Calculated properties

compound, space group, system, functional, remark, result, observed
YFeCu, "Imma, no. 74", -1% biaxial strain in the (001) plane, DFT (PBE), -, a 5.020 Å; b lattice parameter 5.115 Å; lattice constant c 7.625 Å; calculated density 7.066 g cm⁻³; mean NN distance 2.678 Å; distance from yttrium to the closest atom in its first coordination shell 2.966 Å, -
WPI, "P-6m2, no. 187", -, DFT-LDA, -, mean atomic volume 19 A^3/atom, -
rhombohedral BiAlO3, "R3c, no. 161", -, HSE06@PBE, -, computed minimum vertical band gap 4.093 eV, -
Fe2SbBr, "R-3m, no. 166", -, PET-OMat-S (machine-learned potential), -, minimum optical phonon frequency ω_min at the Γ point (imaginary modes negative) -86.23 cm⁻¹, -
Fe4Co3Pt, "Cmmm, no. 65", -, LAK, -, average DOS within approximately ±0.2 eV of the Fermi level 0.630 states/eV per atom; spin polarization near the Fermi level -60.16 %; largest local magnetic moment (spin contribution) 3.189 μB, -
PbHfCSn, P3m1, -, rev-vdW-DF2, -, formation energy from the elements 0.1 eV/atom, -
PZT 50/50, "P4/mmm, no. 123", -, DFT (PBE), doubtful, average electron effective mass 0.79 mₑ, -
C15 TiCo2, Fd-3m, "+3% uniaxial strain along [001], other dimensions held", DFT (PBE), -, "D(EF) 1.586 states/eV per atom; elastic strain energy 11.01 meV/atom; uniaxial stress (+ tensile, − compressive) 9.014 GPa", -
LuGdTe2, "R-3m, no. 166", -, DFT (PBEsol), -, average vF 3.204 10⁵ m/s; largest local magnetic moment (spin contribution) 6.675 μB, -
Al4P2AsSb, Pmm2, +1% uniaxial strain along [100], PET-MAD-S 1.6 (machine-learned potential), -, "elastic strain energy 0.697 meV/atom; uniaxial stress (+ tensile, − compressive) 0.961 GPa", -
Hg5S4Te, "I-4m2, no. 119", -, r2SCAN meta-GGA, -, a 4.314 Å; lattice constant c 29.99 Å; calculated density 7.490 g cm⁻³; mean NN distance 2.607 Å; distance from sulfur to the closest atom in its first coordination shell 2.581 Å; largest S–ligand distance in the first coordination shell 2.595 Å, -
CsH2SbO4, "P21, no. 4", -1.5% biaxial strain in the (001) plane, revPBE, -, elastic strain energy 0.864 meV/atom; avg. in-plane stress (+ = tension) -0.495 GPa, -
LaLuNb2O8, "I-4, no. 82", -, AM05, -, mean atomic volume 13 A^3/atom, -
MgCu2ZnO4, "Pmmm, no. 47", -, MACE-MPA-0 (machine-learned potential), -, mean atomic volume 10 A^3/atom, -
Ta2O5, P21/m, -, CHGNet 0.3.0+D3(BJ) (machine-learned potential), -, mean atomic volume 12 A^3/atom, Ta2O5 (Pmmm): volume = 12.73 Å³/atom (diffraction)
Ga5AlP6, Pm, -1.5% biaxial strain in the (001) plane, DFT (PBEsol), doubtful, average electron effective mass 0.37 mₑ, -
anosovite-type tantalum(V) nitride, -, -2% biaxial strain in the (001) plane, DFT (PBEsol), -, a 3.806 Å; b lattice parameter 10.02 Å; lattice constant c 10.41 Å; calculated density 10.25 g cm⁻³; mean NN distance 1.972 Å; distance from nitrogen to the closest atom in its first coordination shell 1.931 Å, "Ta3N5 (Cmcm): a = 3.886, b = 10.212, c = 10.262 Å (diffraction, on the paper's own axes); unstrained Ta3N5 (Cmcm): density = 9.85 g/cm³"
CrMoO6, "Pmm2, no. 25", -, PET-OMat-S (machine-learned potential), without LO-TO splitting, maximum zone-center phonon frequency (no LO-TO splitting) 1013 cm⁻¹, -
HfNb2TiC4, C2/m, -, r2SCAN meta-GGA, -, average DOS within approximately ±0.2 eV of the Fermi level 0.309 states/eV per atom, -
Pd12Sn3Sb, "Pmm2, no. 25", -, PET-OMat-S (machine-learned potential), -, mean atomic volume 16 A^3/atom, -
SrNbO2Te, P4/mmm, -, rSCAN, -, average DOS within approximately ±0.2 eV of the Fermi level 0.389 states/eV per atom, -
MnCo3, "P4/mmm, no. 123", -2% biaxial strain in the (001) plane, MACE-MPA-0 (machine-learned potential), -, elastic strain energy 3.053 meV/atom; avg. in-plane stress (+ = tension) -1.841 GPa, -
MnFeNi, "P3m1, no. 156", +3.6% shear strain between [0001] and [1-100], MEAM (force field), -, elastic strain energy 2.226 meV/atom; σ_shear 1.750 GPa, -
Sc2GaN3, "P-3m1, no. 164", -, DFT (PBEsol), -, calculated density 5.288 g cm⁻³; mean NN distance 2.183 Å; a 3.124 Å; lattice constant c 7.492 Å; average Ga-site bond length (6 nearest neighbors) 2.156 Å, -
Mg2CdSn5Se8, Pm, +2.4% biaxial strain in the (001) plane, rev-vdW-DF2, -, a 10.22 Å; b lattice parameter 4.235 Å; lattice constant c 11.20 Å; calculated density 5.022 g cm⁻³; mean NN distance 2.698 Å; distance from cadmium to the closest atom in its first coordination shell 2.606 Å, -
TaNbO5, "Pm, no. 6", -, DFT (PBE), doubtful, average electron effective mass 0.58 mₑ, -
MgCu3O4, P-43m, at 16 GPa, DFT (PBEsol), -, average DOS within approximately ±0.2 eV of the Fermi level 1.040 states/eV per atom; largest local magnetic moment (spin contribution) 0.000 μB, -
Ti, Im-3m, at 3 GPa, GFN1-xTB (tight binding), -, mean atomic volume 17 A^3/atom, "Ti (Im-3m) at ambient pressure: volume = 17.68 Å³/atom (298 K, diffraction)"
Ga4TeSe2S, "Cm, no. 8", +2.4% biaxial strain in the (001) plane, rSCAN, -, computed band gap 0.8 eV, -
ScIn2N3, "P3m1, no. 156", -, DFT-LDA, doubtful, harmonic average of the effective mass of holes over crystal directions 0.710 mₑ, -
MgFe2P, "Pnma, no. 62", -, DFT (PBE), -, net magnetic moment μ 0.9 μ_B/atom, -
tin(II) sulfide, -, "sheet, +3% biaxial strain in its plane", HSE06@PBE, -, E_vac − E_CBM 3.0 eV, -